Computed values

At the PBEsol level, BiMnO3 (R3m) (remark: doubtful) shows a density of electronic states g(E) within roughly 0.2 eV on either side of the Fermi level of 0.133 states/eV per atom and a spin polarization around the Fermi energy of 91.15 %.

At the LDA level, cubic gold (Au) (Fm-3m, #225) shows a density of electronic states g(E) within roughly 0.2 eV on either side of the Fermi level of 0.280 states/eV per atom, a Fermi velocity averaged over the Fermi surface of 13.46 10⁵ m/s, a Hill shear modulus of 25.07 GPa, a VRH-averaged elastic modulus E of 72.13 GPa, a c11 of 213.5 GPa and a c12 of 186.1 GPa. Experimentally, it has a shear modulus of 28 GPa (fcc, 293 K), a Young's modulus of 79 GPa (annealed), a C11 of 186 GPa (single crystal, 298 K, adiabatic) and a C12 of 161 GPa.

At the PBEsol level, cubic Fe7Mo (Im-3m, #229) (remark: doubtful) shows a density of electronic states g(E) within roughly 0.2 eV on either side of the Fermi level of 0.668 states/eV per atom, a spin polarization around the Fermi energy of 10.81 % and a max. atomic spin moment ms of 2.365 μB.

At the PBEsol level, trigonal VZrTiN3 (P3m1, #156) ([11-20], [0001] shear strain component = +3%) shows a density of electronic states g(E) within roughly 0.2 eV on either side of the Fermi level of 0.503 states/eV per atom, a strain energy per atom of 5.823 meV per atom and a stress in shear of 6.357 GPa.

At the optB88-vdW level, trigonal WReS2Se2 (P3m1, #156) shows a density of electronic states g(E) within roughly 0.2 eV on either side of the Fermi level of 0.497 states/eV per atom.

At the PBE level, trigonal TaNbCN (P3m1, #156) ((10-10) plane strained biaxially by -3.6%) shows a density of electronic states g(E) within roughly 0.2 eV on either side of the Fermi level of 0.564 states/eV per atom and a Fermi velocity averaged over the Fermi surface of 4.229 10⁵ m/s.

According to PBE, orthorhombic FeCoAs2 (Pmn21, #31) (remark: doubtful) has a density of electronic states g(E) within roughly 0.2 eV on either side of the Fermi level of 0.346 states/eV per atom.

According to LDA, tetragonal Ca2YCP (P4/mmm, #123) has a density of electronic states g(E) within roughly 0.2 eV on either side of the Fermi level of 0.168 states/eV per atom.

According to LAK, AuMg (P63/mmc) has a density of electronic states g(E) within roughly 0.2 eV on either side of the Fermi level of 0.284 states/eV per atom and a Fermi velocity averaged over the Fermi surface of 10.32 10⁵ m/s.

According to r2SCAN, Hf2Pd (I4/mmm) has a density of electronic states g(E) within roughly 0.2 eV on either side of the Fermi level of 0.588 states/eV per atom and a Fermi velocity averaged over the Fermi surface of 4.942 10⁵ m/s.

According to PBE, tetragonal Zr2OsCu (P4/mmm, #123) (uniaxially strained by -1.6% along [110]) (remark: doubtful: the differences between the cells may be largely numerical noise or rounding) has a density of electronic states g(E) within roughly 0.2 eV on either side of the Fermi level of 0.802 states/eV per atom and a Fermi velocity averaged over the Fermi surface of 3.235 10⁵ m/s.

At the optB86b-vdW level, rhombohedral WHfCAl (R3m, #160) (at the lattice parameters of WTiCAl) shows a density of electronic states g(E) within roughly 0.2 eV on either side of the Fermi level of 0.476 states/eV per atom and a Fermi velocity averaged over the Fermi surface of 3.885 10⁵ m/s.

According to LDA (VWN), tetragonal tungsten mononitride (WN) (I4/mmm, #139) has a density of electronic states g(E) within roughly 0.2 eV on either side of the Fermi level of 0.403 states/eV per atom and a Fermi velocity averaged over the Fermi surface of 3.832 10⁵ m/s.

According to LDA, PtNiGe2 (P21/m) has a density of electronic states g(E) within roughly 0.2 eV on either side of the Fermi level of 0.370 states/eV per atom.

According to PBEsol, tetragonal Sc2BGe2 (I4/mmm, #139) has a density of electronic states g(E) within roughly 0.2 eV on either side of the Fermi level of 0.571 states/eV per atom.

According to r²SCAN+D3(BJ), orthorhombic Sn2GeSi (Pmm2, #25) ((001) plane strained biaxially by -1.5%) (remark: doubtful) has a density of electronic states g(E) within roughly 0.2 eV on either side of the Fermi level of 0.034 states/eV per atom.